First-principles data

TlInGaI3 in P21/m, gap: HSE06, wavelength: 589, thickness: 500 / an independent-particle absorption spectrum (r²SCAN, shifted to HSE06's gap) / calculated energy of the absorption threshold above the fundamental gap: 0.21 eV / RI at 589 nm: 3.22 / birefringence at 589 nm: 0.258
orthorhombic BaHfTe3 in Pnma, gap: HSE06, wavelength: 248, thickness: 500 / an independent-particle absorption spectrum (r²SCAN+rVV10, shifted to HSE06's gap) / calculated energy of the absorption threshold above the fundamental gap: 0.00 eV / RI at 248 nm: 2.68 / birefringence at 248 nm: 0.345
hexagonal AlNbO3 in P-6m2 / an independent-particle absorption spectrum (r²SCAN+rVV10, shifted to HSE06's gap) / calculated energy of the absorption threshold above the fundamental gap: 0.43 eV / birefringence at 589 nm: 1.274 / RI at 589 nm: 2.97
cubic LiAu in F-43m / an independent-particle absorption spectrum (r²SCAN, shifted to G0W0's gap) / calculated energy of the absorption threshold above the fundamental gap: 0.75 eV / birefringence at 589 nm: 0.000 / RI at 589 nm: 2.64
rhombohedral TlLuO2 in R-3m / an independent-particle absorption spectrum (r²SCAN, shifted to HSE06's gap) / calculated energy of the absorption threshold above the fundamental gap: 0.22 eV / birefringence at 589 nm: 0.489 / RI at 589 nm: 2.88
cubic GaN3 in P-43m / an independent-particle absorption spectrum (r²SCAN, shifted to HSE06's gap) / calculated energy of the absorption threshold above the fundamental gap: 0.01 eV / birefringence at 589 nm: 0.000 / RI at 589 nm: 1.32
WS2 in P63/mmc / an independent-particle absorption spectrum (r²SCAN, shifted to HSE06's gap) / calculated energy of the absorption threshold above the fundamental gap: 1.11 eV / birefringence at 589 nm: 0.992 / RI at 589 nm: 3.86; vs expt.: size of the birefringence 1.31 (roughly, optically negative, for light of 1,550 nm, by spectroscopic ellipsometry, on exfoliated multilayer flakes), refractive index 2.44 (layered, uniaxial, at 1550 nm, along c, spectroscopic ellipsometry)
tetragonal Cu2CdGeTe4 in I-42m / an independent-particle absorption spectrum (r²SCAN+rVV10, shifted to HSE06's gap) / calculated energy of the absorption threshold above the fundamental gap: 0.08 eV / birefringence at 589 nm: 0.187 / RI at 589 nm: 2.97